Formula	Space group	Case	Method	Remark	Result	observed
AgGaCl3Br	P1	-	PET-OMAD-S (machine-learned potential)	-	modulus of rigidity (Hill average) 2.83 GPa; modulus of elasticity (Hill average) 7.21 GPa; isotropic Poisson ratio (VRH) 0.274; longitudinal sound speed in the polycrystalline material 1.637 km s⁻¹; polycrystalline shear wave velocity 0.913 km s⁻¹; Debye temperature from elastic constants 97.77 K	-
Ba2In6BiSb	Amm2	-	DFT-PBEsol	-	wavenumber of the lowest-lying optical phonon at the Brillouin zone centre (negative if imaginary) 15.52 cm-1	-
Sr2RuGa	R3m	at 4.5 GPa	DFT-HSE06	-	atomic volume 28.8 A^3/atom	-
SrCaLa2Au	P4/mmm	on the lattice of SrCaLa2Rh	DFT-r2SCAN	-	c-axis resistivity scaling figure of merit (ρ0λ) 19.13 10⁻¹⁶ Ω m²	-
scheelite lutetium orthovanadate	-	+1% biaxial strain in the (110) plane	PET-MAD-S 1.6 (machine-learned potential)	-	atomic volume 11.4 A^3/atom	unstrained LuVO4 (I41/amd): volume = 12.80 Å³/atom (298 K, diffraction)
RbAgSnCl6	P312	-	PET-OMat-S (machine-learned potential)	-	elastic modulus C44 4.57 GPa; isotropic Poisson ratio (VRH) 0.368; longitudinal sound speed in the polycrystalline material 2.359 km s⁻¹; polycrystalline shear wave velocity 1.077 km s⁻¹; Debye temperature from elastic constants 112.2 K	-
L12 Ni3Co	-	-	DFT-r2SCAN	-	degree of spin polarisation around EF -76.33 %; maximum site-projected spin moment 1.947 Bohr magnetons	Ni3Co (Fm-3m): ordered moment = 1.9 μB (for Co, neutron diffraction)
GaPS2TeSe	P1	-	PBEsol+D3(BJ)	-	CBM effective mass 0.85 m0	-
Al2CO (aluminum monoxycarbide)	I-42d	-	DFT-PBEsol	without LO-TO splitting	ω_max(Γ) 804 cm-1	-
CdZn5S5Se	P3m1	-	DFT-r2SCAN	-	wavenumber of the lowest-lying optical phonon at the Brillouin zone centre (negative if imaginary) 33.65 cm-1; ⟨ε∞⟩ 5.611; n∞ (orientational average) 2.369	-
MgCdZn3S5	R3m	-	DFT-r2SCAN	-	atomic volume 21.3 A^3/atom	-
Sn8PbSi	I-4	on the lattice of Sn8GeSi	PET-OMAD-S (machine-learned potential)	-	wavenumber of the lowest-lying optical phonon at the Brillouin zone centre (negative if imaginary) 36.75 cm-1	-
FePt2Cu	P4/mmm	-	DFT-HSE06	-	atomic volume 13.9 A^3/atom	-
GeSi5	Imm2	-2.25% uniaxial strain along [010]	DFT-r2SCAN	without LO-TO splitting	ω_max(Γ) 520 cm-1	-
MoVB4	Immm	-	PET-OMat-S (machine-learned potential)	-	atomic volume 8.4 A^3/atom	-
PbSi2CGe2	Imm2	on the lattice of SnSi2CGe2	PET-MAD-S 1.6 (machine-learned potential)	-	wavenumber of the lowest-lying optical phonon at the Brillouin zone centre (negative if imaginary) 58.99 cm-1	-
Cs2ZrF6 (cesium hexafluorozirconate)	P-3m1	-	MACE-MPA-0 (machine-learned potential)	-	atomic volume 21.7 A^3/atom	volume = 19.81 Å³/atom (diffraction)
YNi	Pm-3m	-	DFT-PBEsol	-	atomic volume 18.5 A^3/atom	YNi (Pnma): volume = 20.34 Å³/atom (diffraction)
CsTiO6I	P312	-3% biaxial strain in the (0001) plane	DFT-r2SCAN	-	calculated direct gap Eg,dir 2.951 eV	-
HgGa4P4Se	R3m	-	DFT-HSE06	-	atomic volume 21.8 A^3/atom	-
RuPtO4	Cmmm	+2.4% biaxial strain in the (001) plane	AM05	-	calculated band gap Eg 0.00 eV	-
As2S2Te	R3m	-	DFT (LDA)	-	directionally averaged hole effective mass (harmonic mean) 0.263 m0	-
TiIrAl	P-62m	-	PBEsol+DMFT	-	largest long-lived d-shell local moment in the paramagnetic state 0.096 Bohr magnetons; max. instantaneous d moment 1.571 Bohr magnetons; ratio of the quasiparticle effective mass to the band mass 1.107	-
Ga4AlAsSb4	R3m	-	rev-vdW-DF2	doubtful: it includes the strain energy of another functional's geometry	E_f -0.16 eV per atom	-